First-principles data

Q: What does PBEsol+D3(BJ) give for rhombohedral In₇As₃Sb₄ (#146) (remark: doubtful: it includes the strain energy of another functional's geometry)?
A: The formation energy is -0.1 eV/atom.

Task: estimate the HSE06 hybrid DFT result for TiNbRh6Pb4 (Cmmm).
Answer: theoretical bandgap 0.0 eV

Q: What does mBEEF give for trigonal HgGeSe (#156)?
A: The density of states within about 0.2 eV of the Fermi energy is 0.127 states/eV per atom.

Task: estimate the DFT-LDA result for cubic CdPb₃Te₄ (#215).
Answer: average volume per atom 43 Å^3/atom

Q: What does HSE06 hybrid DFT give for tetragonal MnBa₂SeO₆ (#123) (same cell size and shape as Ba₂MnTeO₆)?
A: The theoretical bandgap is 0.0 eV.

In experiments on Al2Ti (Cmmm), the volume is 16.09 Å³/atom (diffraction).
Task: estimate the SevenNet-l3i5 (machine-learned potential) result for HfGa2-type Al₂Ti.
Answer: average volume per atom 16 Å^3/atom

Q: What does DFT-LDA give for monoclinic CdCa₂O₃ (#15) (remark: doubtful: it includes the strain energy of another functional's geometry)?
A: The total energy with respect to the Immm-ordered phase is 0.321 meV atom⁻¹.

Q: What does GFN1-xTB (tight binding) give for rhombohedral Si₃Ge₆C (#160) (-2% [0001] uniaxial strain)?
A: The density of states within about 0.2 eV of the Fermi energy is 0.117 states/eV per atom.